Calculated properties

## GeIBr [#156]
r2SCAN+rVV10 results
conduction-band density of states effective mass: 0.45 m_0
lightest principal electron mass: 0.28 m_0
maximum directional electron effective mass: 1.44 m_0
energy separation to the next conduction band at the CBM: 0.74 eV
density of states effective mass of holes mdh: 6.50 m_0
mh* along the lightest direction: 1.25 m_0

## Lu2NBr2 [R-3m]
r2SCAN, from the Fermi surface results
direction-averaged plasma frequency: 3.37 eV

## MgZrGa2 [#123]
r2SCAN meta-GGA results
volume per atom: 18 A^3/atom

## NaMgP [#129]
r2SCAN+rVV10 results
volume per atom: 21 A^3/atom

## LiLa2Mg3 [#194]
DFT (PBEsol) results
logarithmically averaged phonon energy ħω_log: 7.3 meV
London magnetic penetration depth of the defect-free crystal: 102 nm
ξ_clean: 37 nm
relative width of the superconducting gap distribution on the Fermi surface: 21 %
twice the first moment of the Eliashberg function α²F(ω): 121 meV²

## RuPtBe2 [#225]
r2SCAN meta-GGA results
volume per atom: 11 A^3/atom

## NaWO3F [#4]
r2SCAN+rVV10 results
ΔHf: -2.6 eV atom⁻¹

## Pb3SnSe3I2 [#156]
r2SCAN+rVV10 results
magnetization M: 0.0 μB per atom

## CsTlWO4 [#2]
r2SCAN meta-GGA results
remark: without LO-TO splitting
highest-frequency Γ mode without LO–TO splitting: 925 1/cm

## Ti3In4 [I4/mmm]
r2SCAN meta-GGA results
ρ_calc: 7.17 g cm⁻³
energy of cohesion: 3.55 eV atom⁻¹
N(EF): 0.569 per eV per atom

## Ni3PbBiSe2 [R-3m]
r2SCAN meta-GGA results
ΔHf: -0.2 eV atom⁻¹

## Sc2SnTe [P-6m2]
r2SCAN meta-GGA results
intrinsic resistivity at 300 K: 32 μΩ·cm

## Ge3(PO4)Cl3 [#146]
the Bethe-Salpeter equation (on r2SCAN's bands) results
total oscillator strength f_tot of the first bright exciton: 0.61 per nm³
exciton singlet–triplet splitting: 834.5 meV
lowest singlet exciton binding energy from the Bethe–Salpeter equation: 0.984 eV
energy of the first bright exciton relative to the lowest singlet exciton: 0.000 meV

## AgTe2 [#164]
r2SCAN+rVV10 results
ρ_calc: 7.57 g cm⁻³
E_hull (compound itself excluded from the hull): 49 meV/atom
energy of cohesion: 2.72 eV atom⁻¹
N(EF): 0.51 per eV per atom

## Sr5Cu6ThO12 [#12]
r2SCAN+rVV10, from the optical spectrum results
plasma frequency of the Drude term: 3.70 eV

## K3Au2C6 [#164]
r2SCAN+rVV10, for the best-conducting or the mean polarisation results
lowest plasmon resonance energy (max-conductivity or avg. polarization): 1.57 eV

## TlAgTe [#62]
HSE06 hybrid DFT results
theoretical direct gap Eg^dir: 1.22 eV

## Ag2VO2(AsO4) [#2]
r2SCAN+rVV10 results
volume per atom: 13 A^3/atom

## MoB2 [#194]
r2SCAN meta-GGA results
ρ_calc: 6.83 g cm⁻³
energy of cohesion: 6.33 eV atom⁻¹
N(EF): 0.164 per eV per atom
lab value: MoB2 (hexagonal, P6/mmm): density = 7.8 g/cm³; MoB2 (phase not stated): cohesive energy = 446.1 kcal/mol (derived from formation enthalpy at 298 K)

## Sc2IrIn [#123]
PBEsol with the coupling to phonons results
Sommerfeld constant γ: 6.36 mJ/(mol K²)

## Hg3ZrSe2Br6 [C2/c]
r2SCAN+rVV10 results
ΔHf: -0.9 eV atom⁻¹

## InOCl [#59]
rev-vdW-DF2 results
ρ_calc: 4.64 g cm⁻³
E_hull (compound itself excluded from the hull): -5 meV/atom
lab value: density = 4.64 g/cm³

## Rb2BiH [#62]
G0W0 with spin-orbit coupling results
theoretical bandgap energy: 1.4 eV

## VAs [Cmcm]
r2SCAN meta-GGA results
theoretical bandgap energy: 0.0 eV
lab value: VAs (Pnma): band gap = 0 eV (metallic, no gap)

## Cu2P2SeS [Cc]
r2SCAN meta-GGA results
ε∞: 12.04
frequency of the softest optical mode at the Brillouin-zone center: 68 1/cm
highest Γ-point phonon frequency including LO–TO splitting: 473 1/cm
Pekar factor 1/ε∞ − 1/ε_0: 0.0072

## La2Au2Cd [P4/mbm]
PBEsol with the coupling to phonons results
Sommerfeld constant γ: 14.45 mJ/(mol K²)

## LuYO2Cl2 [#99]
r2SCAN meta-GGA results
volume per atom: 17 A^3/atom

## CuNbBr3Cl3 [R3]
r2SCAN+D4 results
E_hull (compound itself excluded from the hull): 19 meV/atom

## MgZr2N3 [#139]
r2SCAN meta-GGA results
magnetization M: 0.0 μB per atom

## LiAlMo2O8 [#164]
r2SCAN meta-GGA results
remark: without LO-TO splitting
highest-frequency Γ mode without LO–TO splitting: 1004 1/cm

## RaPb2Cl6 [#71]
r2SCAN+rVV10 results
ΔHf: -1.9 eV atom⁻¹

## Ba2Ga2Se [#166]
r2SCAN+rVV10 results
free-carrier plasma frequency along the direction where it is highest: 2.27 eV
plasma frequency anisotropy ωp,mid/ωp,min: 1.9